Cu2HgGeSe3S (#8)
functional: DFT (r2SCAN)
mean atomic volume: 22.3 Å³/atom

Cu2GaBS4 (I-4), at 600 K
functional: DFT (r2SCAN)
phonon frequency at which cumulative κ_lat reaches 50% of the total: 48 cm^-1
phonon frequency at which cumulative κ_lat reaches 90% of the total: 80 cm^-1

rutile NbO2
functional: DFT (r2SCAN)
formation enthalpy: -2.74 eV per atom
experimental value: formation enthalpy -797 kJ/mol, or -2.75 eV/atom (rutile type)

PbCu(SO4)(OH)2 (P21/m)
functional: r²SCAN+rVV10
lead phonon band centre: 69 cm^-1
copper phonon band centre: 212 cm^-1
hydrogen phonon band centre: 1673 cm^-1
sulfur phonon band centre: 663 cm^-1
oxygen phonon band centre: 476 cm^-1

Lu2MnS4 thiospinel
functional: r²SCAN and HSE06
ion-clamped dielectric constant: 5.30
ionic contribution to the dielectric constant: 6.83
refractive index n: 2.30
birefringence: 0.000
below-gap reflectance: 0.155
optical polarizability: 22.7 Å³ per formula unit

szomolnokite (FeSO4·H2O)
functional: r²SCAN+U
mean atomic volume: 10.2 Å³/atom
experimental value: volume 10.12 Å³/atom (diffraction)

ThRu2Si2 (#139)
functional: DFT (r2SCAN)
root-mean-square displacement of Th along one axis at 298 K: 0.071 Å
root-mean-square displacement of Ru along one axis at 298 K: 0.058 Å
root-mean-square displacement of Si along one axis at 298 K: 0.066 Å

infinite-layer LaNiO2, calculated at 300 K
functional: r²SCAN+U
phonon frequency below which 50% of the heat is carried for a grain size of 100 nm: 115 cm^-1
phonon frequency below which 90% of the heat is carried for a grain size of 100 nm: 400 cm^-1

CdZnTeSe (#160)
functional: r²SCAN+rVV10 and r²SCAN
elastic constant C11: 84.0 GPa
elastic constant C12: 39.5 GPa
elastic constant C13: 34.9 GPa
elastic constant C33: 91.6 GPa
elastic constant C44: 15.7 GPa
elastic constant C14: -6.9 GPa

NbSe2Br2 (#2)
functional: r²SCAN+SOC
remark: The undoped crystal's own electrons and holes change the coefficient by 10 μV/K or more up to 10¹⁸ per cm³ at 900 K, and the second set's often at heavier doping and lower temperature too. Those values hang on the gap, and on giving electrons and holes the same relaxation time. r2SCAN usually makes a gap too narrow. HSE06 gives these bands a gap of 1.84 eV
relaxation-time-normalized electrical conductivity of the undoped crystal at 600 K: 0.00013 ×10¹⁸ per Ω m s
relaxation-time-normalized electrical conductivity of the undoped crystal at 900 K: 0.0087 ×10¹⁸ per Ω m s

orthorhombic AgGaS2, calculated at 300 K
functional: DFT (r2SCAN)
cubic-to-harmonic force ratio in percent at classical thermal displacements: 22
four-phonon percentage of the total scattering rate of heat-carrying phonons: 22
percent of lattice heat conduction due to interband phonon tunneling: 12

GaAlO3 (#33)
functional: DFT (r2SCAN)
specific heat c_v at 298 K: 0.593 J g⁻¹ K⁻¹

CsOsH2Br8 (P-1)
functional: r²SCAN+rVV10
root-mean-square displacement of Cs along one axis at 298 K: 0.184 Å
root-mean-square displacement of Os along one axis at 298 K: 0.140 Å
root-mean-square displacement of H along one axis at 298 K: 0.235 Å
root-mean-square displacement of Br along one axis at 298 K: 0.177 Å

BaLa2PtO5 (#127)
functional: DFT (r2SCAN)
vibrational contribution to the free energy at 50 K: 47 meV per atom
vibrational contribution to the free energy at 100 K: 44 meV per atom
vibrational contribution to the free energy at 200 K: 28 meV per atom
vibrational contribution to the free energy at 298 K: 4 meV per atom
vibrational contribution to the free energy at 600 K: -112 meV per atom
vibrational contribution to the free energy at 1000 K: -322 meV per atom

LiLaO2 (#14)
functional: DFT (r2SCAN)
electron Fröhlich parameter α_e: 4.03
stabilisation energy of the electron polaron: 287 meV
hole Fröhlich parameter α_h: 4.54
binding energy of the hole polaron: 325 meV
averaged LO-phonon energy E_LO: 67 meV

Zr2Se3S (#31)
functional: r²SCAN+rVV10 and r²SCAN
elastic constant C11: 121 GPa
elastic constant C12: 25.8 GPa
elastic constant C13: 8.8 GPa
elastic constant C22: 120 GPa
elastic constant C23: 8.9 GPa
elastic constant C33: 34.3 GPa